DFT results

DFT (PBE) predicts that ordered Sn0.25Si0.75 (space group R3) has a lattice constant a of 7.017 Å and a lattice constant c of 20.05 Å.

DFT (PBEsol) predicts that sphalerite-type CdTe has a lattice constant a of 6.489 Å, a density of 5.835 g/cm³, a mean distance to the nearest neighbour of 2.810 Å and a mean distance from Cd to its 4 nearest neighbours of 2.810 Å. In experiments on CdTe (F-43m), a = 6.48 Å (zincblende, 300 K) and the density is 5.8 g/cm³ (zincblende, 300 K).

DFT (PBEsol) gives the sodium magnesium fluoride NaMgF3 (space group Pnma) a lattice constant a of 5.508 Å, a lattice constant b of 7.676 Å, a lattice constant c of 5.365 Å, a density of 3.054 g/cm³, a mean distance to the nearest neighbour of 2.050 Å and a shortest distance between two atoms of 1.987 Å. Experiment gives NaMgF3 (Pnma) a = 5.483, b = 7.647, c = 5.342 Å (175 K, diffraction, on the paper's own axes) and a density of 3.06 g/cm³ (orthorhombic perovskite (neighborite)).

PBE+D3(BJ) predicts that substitutional Sb on the Te site in 1T-IrTe2 (site fraction 1/18) has a lattice constant a of 3.932 Å, a lattice constant c of 5.308 Å, a mean distance from the doped site to its 3 nearest neighbours of 2.667 Å and a change in volume per atom of -0.204 %.

r2SCAN meta-GGA predicts that substitutional Sb on the Ge site in beta-Ge3N4 (site fraction 1/12) has a lattice constant a of 8.112 Å, a lattice constant c of 3.133 Å, a mean distance from the doped site to its 4 nearest neighbours of 2.043 Å and a change in volume per atom of 2.962 %.

DFT-LDA gives substitutional Ga on the Sn site (next to 1 Ge and 3 Sn) in ordered Ge0.25Sn0.75 (space group P2/m) (dopant: Ga, 8.33%) a lattice constant a of 7.589 Å, a lattice constant b of 4.378 Å, a lattice constant c of 7.650 Å, a mean distance from the doped site to its 4 nearest neighbours of 2.572 Å and a change in volume per atom of -3.106 %.

DFT (PBE) predicts that Cd substituting for Ga in GaAl3O6 (space group R3) (1 in 4) has a lattice constant a of 4.913 Å, a lattice constant c of 13.33 Å, a mean distance from the doped site to its 6 nearest neighbours of 2.216 Å and a change in volume per atom of 2.352 %.

r2SCAN meta-GGA predicts that substitutional Ni on the Ru site in ruthenium boride RuB2 (space group Pmmn) (site fraction 1/8) has a lattice constant a of 2.870 Å, a lattice constant b of 4.618 Å, a lattice constant c of 4.015 Å, a mean distance from the doped site to its 8 nearest neighbours of 2.134 Å and a change in volume per atom of -1.197 %.

DFT-LDA gives MnZnTe2 (space group Pnnm) a lattice constant a of 5.354 Å, a lattice constant b of 7.254 Å, a lattice constant c of 4.161 Å, a density of 7.717 g/cm³, a mean distance to the nearest neighbour of 2.686 Å and a shortest distance between two atoms of 2.677 Å.

r2SCAN+rVV10 predicts that Sb2 Sn1 Te4 (space group R-3m) has a lattice constant a of 4.341 Å, a lattice constant c of 42.07 Å, a density of 6.333 g/cm³, a mean distance to the nearest neighbour of 3.063 Å and a mean spacing of the layers of 14.02 Å. In the lab, it shows a = 4.296, c = 41.542 Å (powder X-ray diffraction at room temperature) and a density of 6.493 g/cm³ (trigonal, calculated from lattice parameters).

PBE+D3(BJ) gives substitutional Bi on the Te site (site 6 of 8) in ordered W0.75Mo0.25Te2 (space group Pm) (dopant: Bi, 6.25%) a lattice constant a of 6.281 Å, a lattice constant b of 3.476 Å, a lattice constant c of 13.39 Å, a mean distance from the doped site to its 3 nearest neighbours of 2.843 Å and a change in volume per atom of -0.337 %.

DFT (PBEsol) gives L12 Fe3Ni (space group Pm-3m) a lattice constant a of 3.483 Å, a density of 8.888 g/cm³, a mean distance to the nearest neighbour of 2.463 Å and a shortest distance between two atoms of 2.463 Å.